Calculated properties

| crystal | space group | theory | K0 [GPa] | expt. |
|---|---|---|---|---|
| La2ZnO4 | Pnma | r2SCAN meta-GGA | 94 | - |
| alpha-bismuth oxide | P21/c | r2SCAN+rVV10 | 68 | bulk modulus 85.4 GPa (alpha, monoclinic, powder, 300 K, high-pressure synchrotron XRD) |